Computed values

1. monoclinic CrYOTe₂ (C2/m): r²SCAN relative change in magnetic moment per unit volumetric strain, (dM/M)/(dV/V) 0.58, bulk modulus of elasticity 63.2 GPa
2. orthorhombic Zn₃Zr₃Hf₂ (Immm): r²SCAN Zr–Zn nearest-neighbor distance 2.80 angstrom, Hf–Zn nearest-neighbor distance 2.81 angstrom
3. orthorhombic AlZrSi (Cmcm): r²SCAN ⟨q_Bader⟩(Zr) 1.34 e, ⟨q_Bader⟩(Al) 1.12 e, ⟨q_Bader⟩(Si) -2.47 e
4. hexagonal TcSr₃H₇ (P6₃/mmc): r²SCAN with spin–orbit coupling SOC-corrected r2SCAN band gap 1.11 eV
5. trigonal SnK₂As₂S₆ (P3̄): HSE06 calculated energy gap 1.93 eV [expt.: band gap 1.89 eV (powder, diffuse reflectance)]
6. monoclinic Ba₂O₃H₂ (C2/m): r²SCAN shifted to the HSE06 gap optical absorption edge at 1 μm⁻¹ (direct transitions only) 4.70 eV, calculated optical absorption onset relative to Eg 0.34 eV, optical absorption edge at 10 μm⁻¹ (direct transitions only) 5.65 eV, α_dir(589 nm) 0.00 per μm, theoretical maximum power conversion efficiency of a 0.5 μm thick solar cell from direct absorption 0.0 %
7. BaMgGa2Al2 (P-3m1): r²SCAN size of the Mg NMR quadrupolar coupling CQ 0.328 MHz, highest NQR transition frequency for Mg 0.098 MHz, gallium electric field gradient (Vzz) 3.75 ×10²¹ V/m², ηQ(Ga) 0.00, size of the Ga NMR quadrupolar coupling CQ 15.5 MHz, highest NQR transition frequency for Ga 7.76 MHz
8. rhombohedral Sc₃C₂ (R3̄c): r²SCAN L* 69, CIELAB a* 1, b* coordinate in CIELAB colour space 6, CIELAB chroma 6